Simulation summary

HfZr2SiO8 (space group #71) / HSE06@PBE / computed direct band gap: 4.391 eV
CuSc2AlO5 (space group #156) / rev-vdW-DF2 (remark: doubtful: the gap is so narrow that the bands may be crossed or inverted) / computed direct band gap: 0.130 eV
LiN3 (space group #166), +3.38% shear, axes [0001] and [1-100] / HSEsol / computed direct band gap: 5.322 eV
LaGaN2 (space group #152) / HSE06 / computed direct band gap: 4.063 eV / hole effective mass (harmonic mean over directions): 1.116 m0
SnS2 (space group R-3m), +1% biaxial strain in the (10-10) plane / r²SCAN+rVV10 / computed direct band gap: 1.969 eV; vs observed: unstrained SnS2 (CdI2 type, P-3m1): smallest direct gap = 2.88 eV (single crystal, forbidden direct transitions, optical absorption)
Ag2GeS3 (space group #36), (100)-plane biaxial strain: +1.6% / PBEsol / computed direct band gap: 0.541 eV; vs observed: unstrained Ag2GeS3 (Cmc21): smallest direct gap = 2.13 eV (powder, UV-vis diffuse reflectance)
BeZn2Se2Te (space group #156), (10-10)-plane biaxial strain: +1.5% / HSE06 / computed direct band gap: 1.463 eV / hole effective mass (harmonic mean over directions): 0.333 m0 / elastic strain energy: 3.657 meV atom⁻¹ / mean biaxial stress (tension positive): 1.749 GPa
Al5As4Sb (space group I-4), +1.5% uniaxial strain along [001] / HSE06 / computed direct band gap: 2.323 eV / hole effective mass (harmonic mean over directions): 0.256 m0 / elastic strain energy: 1.297 meV atom⁻¹ / σ (uniaxial, tension positive): 1.183 GPa
MgPb3TeS2Se (space group #1) / PBEsol / computed direct band gap: 0.917 eV
Rb4In4As3P (space group P1), on the lattice of K4In4As3P / LDA / computed direct band gap: 0.800 eV
C4Br4S3 (space group #2) / r²SCAN+D3(BJ) / computed direct band gap: 1.617 eV
Ge6SSeTe4 (space group P-3m1) / LC-ωPBE / computed direct band gap: 3.845 eV
Ag2CdSiS2Se2 (space group #5), uniaxial strain ∥ [010]: -0.8% / HSE06 / computed direct band gap: 1.867 eV / hole effective mass (harmonic mean over directions): 0.992 m0 / elastic strain energy: 0.170 meV atom⁻¹ / σ (uniaxial, tension positive): -0.257 GPa
C2Cl4N3P (space group #63), uniaxial strain ∥ [001]: -3% / HSE06+D3 / computed direct band gap: 4.973 eV / hole effective mass (harmonic mean over directions): 1.965 m0 / elastic strain energy: 1.579 meV atom⁻¹ / σ (uniaxial, tension positive): -0.751 GPa
Mg4ZnS5 (space group #160), uniaxial strain ∥ [11-20]: +1.5% / evGW0@r²SCAN / computed direct band gap: 4.611 eV
K2PdO2 (space group #36) / PBEsol / computed direct band gap: 1.482 eV
orthorhombic MoF6 / rev-vdW-DF2 / computed direct band gap: 4.017 eV
Ge2N2O (space group Imm2) / HSE06@PBE / computed direct band gap: 4.505 eV
WMoSSe3 (space group #11), at 1 GPa / GW (G0W0@PBE) / computed direct band gap: 1.592 eV
C6FI2N3O6 (space group #5), cell parameters taken from C6HI2N3O6 / rVV10 / computed direct band gap: 1.740 eV
C50H48N6S2 (space group P-1) / PBE0 / computed direct band gap: 1.908 eV
stannite Cu2CdSiTe4 / SOGGA11-X / computed direct band gap: 2.957 eV
SnGeBi4Te8 (space group #8) / r²SCAN+D3(BJ) / computed direct band gap: 0.272 eV
C4H5N3Se5 (space group P-1) / GW (G0W0@PBE) / computed direct band gap: 2.101 eV
C12H16NiO2S8 (space group #2), at 4 GPa / evGW0@r²SCAN / computed direct band gap: 1.565 eV
Sr2MgS3 (space group #164) / DD-PBE0 / computed direct band gap: 4.354 eV
K2HfBr5I (space group #107), cell parameters taken from Tl2HfBr5I / HSE06 / computed direct band gap: 3.694 eV / median photon energy of the optical transitions: 8.679 eV
wolframite-type MgWO4, biaxially strained by +1% in the (001) plane, cell otherwise fixed / LDA / computed direct band gap: 3.441 eV; vs observed: unstrained MgWO4 (wolframite, P2/c): band gap = 4.06 eV (direct, optical absorption)
C6H14Te5 (space group #5), at 3 GPa / HSE06+D3 / computed direct band gap: 3.062 eV / hole effective mass (harmonic mean over directions): 2.031 m0
CaH2Se2 (space group P-3m1), on the lattice of CaH2S2 / HISS / computed direct band gap: 4.317 eV
IrBO3 (space group #167) / PBEsol / computed direct band gap: 1.713 eV
HgCdSeTe (space group R3m), on the lattice of HgMgSeTe / PBEsol0 / computed direct band gap: 0.703 eV